DFT results

compound & symmetry & system & method & result & experiment \\
\hline
InHf$_{8}$ & I4/mmm & - & r2SCAN & mass density 12.83 g/cm3; nearest-neighbor distance averaged over all atoms 3.107 Å; lattice parameter a 9.579 Å; unit-cell parameter c 4.352 Å; mean bond length at the Hf site for 12-fold coordination 3.152 Å & - \\
Hg$_{2}$LiBSe$_{4}$ & I$\bar{4}$ & - & r2SCAN & mass density 6.609 g/cm3; nearest-neighbor distance averaged over all atoms 2.282 Å; lattice parameter a 5.730 Å; unit-cell parameter c 11.25 Å; mean Li-site bond distance (CN = 4) 2.493 Å & - \\
AlYSc$_{3}$N$_{5}$ & I4mm & - & HSE06 & mass density 4.614 g/cm3; nearest-neighbor distance averaged over all atoms 2.121 Å; lattice parameter a 3.223 Å; unit-cell parameter c 22.23 Å; mean Y-site bond distance (CN = 6) 2.326 Å & - \\
Ru$_{6}$Hf$_{2}$B & Fm$\bar{3}$m & - & r2SCAN & mass density 12.64 g/cm3; nearest-neighbor distance averaged over all atoms 2.254 Å; lattice parameter a 8.000 Å; mean Hf-site bond distance (CN = 12) 2.830 Å & - \\
LaNi2P2 & I4/mmm & - & r2SCAN & mass density 6.838 g/cm3; nearest-neighbor distance averaged over all atoms 2.452 Å; lattice parameter a 3.990 Å; unit-cell parameter c 9.707 Å; mean La-site bond distance (CN = 16) 3.126 Å & a = 4.014, c = 9.647 Å (room-temperature powder XRD) \\
TiNbIr6 & P4/mmm & - & r2SCAN & mass density 18.46 g/cm3; nearest-neighbor distance averaged over all atoms 2.734 Å; lattice parameter a 3.876 Å; unit-cell parameter c 7.747 Å; mean Ir-site bond distance (CN = 12) 2.740 Å & - \\
TiRu3B & Pm-3m & - & r2SCAN & mass density 9.180 g/cm3; nearest-neighbor distance averaged over all atoms 2.182 Å; lattice parameter a 4.030 Å; mean Ti-site bond distance (CN = 12) 2.850 Å & - \\
OsTeSe & Pmn2$_{1}$ & - & r2SCAN & mass density 10.51 g/cm3; nearest-neighbor distance averaged over all atoms 2.545 Å; lattice parameter a 3.952 Å; b-axis lattice constant 5.098 Å; unit-cell parameter c 6.224 Å; mean Os-site bond distance (CN = 6) 2.569 Å & - \\
CoLaO$_{3}$ & Imma & - & PBEsol & mass density 7.559 g/cm3; nearest-neighbor distance averaged over all atoms 2.005 Å; lattice parameter a 5.299 Å; b-axis lattice constant 7.514 Å; unit-cell parameter c 5.425 Å; mean Co-site bond distance (CN = 6) 1.916 Å & CoLaO3 (perovskite, R-3c): density = 7.3 g/cm³ (from unit-cell volume) \\
Al$_{3}$B$_{2}$As$_{5}$ & R3m & - & r2SCAN & mass density 4.131 g/cm3; nearest-neighbor distance averaged over all atoms 2.242 Å; lattice parameter a 3.766 Å; unit-cell parameter c 46.86 Å; mean Al-site bond distance (CN = 4) 2.391 Å & - \\
Pt$_{2}$Mo$_{3}$Fe$_{3}$ & R32 & - & PBEsol & mass density 12.98 g/cm3; nearest-neighbor distance averaged over all atoms 2.466 Å; lattice parameter a 6.973 Å; unit-cell parameter c 7.707 Å; mean Fe-site bond distance (CN = 14) 2.780 Å & - \\
GaY & Cmcm & - & PBEsol & mass density 5.687 g/cm3; nearest-neighbor distance averaged over all atoms 2.800 Å; lattice parameter a 4.283 Å; b-axis lattice constant 10.78 Å; unit-cell parameter c 4.012 Å; mean Ga-site bond distance (CN = 9) 2.958 Å & a = 4.302, b = 10.86, c = 4.073 Å (on the paper's own axes) \\
NiAgP & F$\bar{4}$3m & - & r2SCAN & mass density 7.303 g/cm3; nearest-neighbor distance averaged over all atoms 2.443 Å; lattice parameter a 5.643 Å; mean Ag-site bond distance (CN = 4) 2.443 Å & - \\
LaNi2Si & Pmmn & - & r2SCAN & mass density 6.763 g/cm3; nearest-neighbor distance averaged over all atoms 2.487 Å; lattice parameter a 3.992 Å; b-axis lattice constant 6.415 Å; unit-cell parameter c 5.454 Å; mean La-site bond distance (CN = 14) 3.216 Å & - \\
Au$_{2}$AgPSe$_{4}$ & I222 & at 1.5 GPa & HSE06 & mass density 7.182 g/cm3; nearest-neighbor distance averaged over all atoms 2.345 Å; mean Ag-site bond distance (CN = 8) 3.084 Å & - \\
V3Au5 & Amm2 & - & r2SCAN & mass density 14.30 g/cm3; nearest-neighbor distance averaged over all atoms 2.808 Å; lattice parameter a 4.613 Å; b-axis lattice constant 5.844 Å; unit-cell parameter c 9.803 Å; mean Au-site bond distance (CN = 12) 2.863 Å & - \\
MgYAlSn2 & P3m1 & - & r2SCAN & mass density 4.789 g/cm3; nearest-neighbor distance averaged over all atoms 2.858 Å; lattice parameter a 4.549 Å; unit-cell parameter c 7.306 Å; mean Sn-site bond distance (CN = 7) 2.958 Å & - \\
Ba$_{3}$Te & C2/m & - & PBEsol & mass density 4.111 g/cm3; nearest-neighbor distance averaged over all atoms 3.690 Å; mean bond length at the Te site for 6-fold coordination 3.391 Å & - \\
Th$_{2}$N$_{2}$BrCl & P4mm & - & r2SCAN & mass density 8.143 g/cm3; nearest-neighbor distance averaged over all atoms 2.661 Å; mean bond length at the Cl site for 13-fold coordination 3.379 Å; mean bond length at the Br site for 13-fold coordination 3.436 Å & - \\
Mg2La2Li2Si3Ge & C2 & - & r2SCAN & mass density 3.946 g/cm3; nearest-neighbor distance averaged over all atoms 2.689 Å; lattice parameter a 6.111 Å; b-axis lattice constant 11.21 Å; unit-cell parameter c 6.107 Å; lattice parameter β (conventional cell) 90.05 ° & - \\
Ag$_{2}$Mg$_{2}$Ca & I4/mmm & - & r2SCAN & mass density 4.347 g/cm3; nearest-neighbor distance averaged over all atoms 2.868 Å; lattice parameter a 4.303 Å; unit-cell parameter c 12.56 Å; mean Ag-site bond distance (CN = 5) 2.779 Å & - \\
InCu$_{2}$Zr & Pmmm & - & r2SCAN & mass density 8.245 g/cm3; nearest-neighbor distance averaged over all atoms 2.786 Å; lattice parameter a 2.998 Å; b-axis lattice constant 3.232 Å; unit-cell parameter c 6.924 Å; mean Cu-site bond distance (CN = 12) 2.907 Å & - \\
Co$_{3}$Cr & Pm$\bar{3}$m & - & r2SCAN & mass density 9.315 g/cm3; nearest-neighbor distance averaged over all atoms 2.434 Å; lattice parameter a 3.442 Å; mean Cr-site bond distance (CN = 12) 2.434 Å & - \\
PbSiAs$_{2}$ & I$\bar{4}$2d & - & r2SCAN & mass density 6.346 g/cm3; nearest-neighbor distance averaged over all atoms 2.523 Å; lattice parameter a 6.924 Å; unit-cell parameter c 8.408 Å; mean Pb-site bond distance (CN = 4) 3.040 Å & - \\
W$_{3}$N & P6$_{3}$22 & - & r2SCAN & mass density 17.76 g/cm3; nearest-neighbor distance averaged over all atoms 2.093 Å; lattice parameter a 5.079 Å; unit-cell parameter c 4.733 Å; mean W-site bond distance (CN = 2) 2.093 Å & - \\
AgHgSc2Au4Si4 & Imm2 & - & r2SCAN & mass density 9.949 g/cm3; nearest-neighbor distance averaged over all atoms 2.618 Å; lattice parameter a 4.255 Å; b-axis lattice constant 13.77 Å; unit-cell parameter c 7.401 Å; mean bond length at the Hg site for 14-fold coordination 3.167 Å & - \\
Ni$_{2}$YMgSi$_{2}$ & P$\bar{3}$m1 & - & r2SCAN & mass density 5.092 g/cm3; nearest-neighbor distance averaged over all atoms 2.500 Å; lattice parameter a 4.042 Å; unit-cell parameter c 6.612 Å; mean Ni-site bond distance (CN = 3) 2.347 Å & - \\
CdSnSeTe & R3m & - & PBEsol & mass density 5.235 g/cm3; nearest-neighbor distance averaged over all atoms 2.781 Å; lattice parameter a 4.290 Å; unit-cell parameter c 26.14 Å; mean Sn-site bond distance (CN = 4) 3.059 Å & - \\
Au$_{3}$Nb$_{2}$Ta & P4/mmm & - & PBEsol & mass density 15.62 g/cm3; nearest-neighbor distance averaged over all atoms 2.857 Å; lattice parameter a 2.857 Å; unit-cell parameter c 12.47 Å; mean Au-site bond distance (CN = 12) 2.885 Å & - \\
Ga$_{3}$AlSe$_{6}$ & P1 & - & HSE06 & mass density 4.603 g/cm3; nearest-neighbor distance averaged over all atoms 2.376 Å; lattice parameter a 6.800 Å; b-axis lattice constant 6.831 Å; unit-cell parameter c 7.401 Å; first-shell ⟨d⟩ at the Se site 2.426 Å & - \\
Sr4BaTe5 & I4/mmm & - & r2SCAN & mass density 4.785 g/cm3; nearest-neighbor distance averaged over all atoms 3.349 Å; lattice parameter a 4.802 Å; unit-cell parameter c 33.88 Å; mean Ba-site bond distance (CN = 6) 3.424 Å & - \\
TiBa$_{6}$O$_{8}$ & Fm$\bar{3}$m & - & r2SCAN & mass density 5.494 g/cm3; nearest-neighbor distance averaged over all atoms 2.381 Å; lattice parameter a 10.65 Å; mean Ti-site bond distance (CN = 6) 2.058 Å & - \\